We ran PET-OMat-S (machine-learned potential) on Ag3AuSn2 in P-3m1 (remark: without LO-TO splitting) and found that its highest optical phonon frequency at Γ is 119 cm⁻¹.
When Cu2Pd2Zn in I4/mmm (at the lattice parameters of Pd2Au2Zn) is calculated with PET-OMat-S (machine-learned potential) (remark: without LO-TO splitting), the highest optical phonon frequency at Γ is 140 cm⁻¹.
When MoAs2 in C2/m (at 10 GPa) is calculated with r2SCAN (remark: without LO-TO splitting), the highest optical phonon frequency at Γ is 338 cm⁻¹.
We ran PBEsol on AuTi3 in P4/mmm ((001) plane strained biaxially by +2%) (remark: without LO-TO splitting) and found that its highest optical phonon frequency at Γ is 296 cm⁻¹.
We ran SevenNet-0 (machine-learned potential) on HfS4Sc2 in Cmmm (remark: without LO-TO splitting) and found that its highest optical phonon frequency at Γ is 317 cm⁻¹.
When SiBiTe3 in P-31m is calculated with r2SCAN+D3(BJ) (remark: without LO-TO splitting), the highest optical phonon frequency at Γ is 497 cm⁻¹.
We ran r2SCAN on D0a Cu3Ti (remark: without LO-TO splitting) and found that its highest optical phonon frequency at Γ is 276 cm⁻¹.
When AgAlMo2Ru4 in R-3m is calculated with PET-OMat-S (machine-learned potential) (remark: without LO-TO splitting), the highest optical phonon frequency at Γ is 352 cm⁻¹.
We ran SevenNet-0 (machine-learned potential) on C4Ge2NbSi5 in P3m1 (remark: without LO-TO splitting) and found that its highest optical phonon frequency at Γ is 772 cm⁻¹.
When Ge2Se3 in R-3m is calculated with r2SCAN+rVV10 (remark: without LO-TO splitting), the highest optical phonon frequency at Γ is 262 cm⁻¹.
When Al3CoLa3Si2 in P-62m is calculated with HSE06 (remark: without LO-TO splitting), the highest optical phonon frequency at Γ is 291 cm⁻¹.
When CdO in F-43m is calculated with PBEsol (remark: without LO-TO splitting), the highest optical phonon frequency at Γ is 337 cm⁻¹. Experiment gives CdO (rocksalt, Fm-3m) a highest zone-centre phonon of 262 cm⁻¹ (infrared measurements).
We ran CHGNet 0.3.0 (machine-learned potential) on L12 GeMn3 ([001] axis strained by +2.4%, remaining dimensions unchanged) (remark: without LO-TO splitting) and found that its highest optical phonon frequency at Γ is 175 cm⁻¹.
We ran PET-OMat-S (machine-learned potential) on barium disilicide in P4_332 (+2.4% biaxial strain parallel to (001), zero out-of-plane strain) (remark: without LO-TO splitting) and found that its highest optical phonon frequency at Γ is 305 cm⁻¹. Experiment gives BaSi2 (orthorhombic, Pnma) a highest zone-centre phonon of 486 cm⁻¹ (film, Raman microscopy).
When InGa3P3As in R3m (-1% biaxial strain in the (0001) plane) is calculated with PBEsol (remark: without LO-TO splitting), the highest optical phonon frequency at Γ is 365 cm⁻¹.
We ran r2SCAN+D3(BJ) on tetrabromosilane in I-42m (at a pressure of 1 GPa) (remark: without LO-TO splitting) and found that its highest optical phonon frequency at Γ is 475 cm⁻¹.
We ran optPBE-vdW on ScAu2Si2 in I4/mmm (remark: without LO-TO splitting) and found that its highest optical phonon frequency at Γ is 511 cm⁻¹.
When Bi2LaMgNi2 in P-3m1 is calculated with PET-OMat-S (machine-learned potential) (remark: without LO-TO splitting), the highest optical phonon frequency at Γ is 221 cm⁻¹.
When Ca2PtO4 in Cmmm is calculated with r2SCAN (remark: without LO-TO splitting), the highest optical phonon frequency at Γ is 542 cm⁻¹.
When rock-salt MgSe in Fm-3m (+2.4% uniaxial strain along [001]) is calculated with LDA (remark: without LO-TO splitting), the highest optical phonon frequency at Γ is 208 cm⁻¹.
We ran PBEsol on SnO2 in Pbca (+1.5% biaxial strain in the (001) plane) (remark: without LO-TO splitting) and found that its highest optical phonon frequency at Γ is 682 cm⁻¹. Experimentally, unstrained SnO2 (rutile (cassiterite), P42/mnm) has a highest zone-centre phonon of 773 cm⁻¹ (Raman).
We ran r2SCAN on S2SeTeZn4 in I-4 (remark: without LO-TO splitting) and found that its highest optical phonon frequency at Γ is 302 cm⁻¹.
We ran MACE-MPA-0 (machine-learned potential) on AgCuZr4 in P4/mmm (remark: without LO-TO splitting) and found that its highest optical phonon frequency at Γ is 187 cm⁻¹.
When AuInSc in F-43m is calculated with PET-OMAD-S (machine-learned potential) (remark: without LO-TO splitting), the highest optical phonon frequency at Γ is 192 cm⁻¹.